Simulation summary

compound	space group	method	shear modulus [GPa]	Young's modulus [GPa]	Poisson ratio	density [g/cm³]	hydrostatic bulk modulus [GPa]	universal anisotropy index	expt.
monoclinic CuPdP2O7	C2/c, #15	r²SCAN	34.5	87.7	0.27	4.26	58.0	4.7	-
uklonskovite (NaMg(SO4)F·2H2O)	-	r²SCAN	25.7	65.1	0.27	2.44	43.8	0.74	density 2.42 g/cm³ (uklonskovite, measured specific gravity)
monoclinic Sr7Mn4O13	P2_1/c, #14	r²SCAN+U	53.6	135	0.25	5.11	89.3	0.23	-
ZnV2S4	Ima2	r²SCAN	45.2	117	0.29	3.91	93.8	0.27	-
orthorhombic LaY3	Cmcm, #63	r²SCAN	22.6	55.6	0.23	4.82	34.7	0.13	-
tetragonal Sc4MgHf	P4/mmm, #123	r²SCAN	35.6	89.2	0.25	4.42	59.8	1.4	-
monoclinic Sc6C2SeS3	C2/m, #12	r²SCAN	80.4	195	0.21	3.92	112	0.10	-
orthorhombic TiSi2 (titanium disilicide)	Pnma, #62	r²SCAN	97.1	230	0.18	3.99	118	0.72	TiSi2 (Fddd): shear modulus 116.9 GPa (single crystal, Hill average of Nakamura's measured elastic constants), Young's modulus 255.6 GPa (ceramic, 293 K, hot pressed, grain size 20-30 um), Poisson's ratio 0.188 (single crystal, Hill average of Nakamura's measured elastic constants), density 4.043 g/cm³, bulk modulus 148.9 GPa (single crystal, Hill average of Nakamura's measured elastic constants)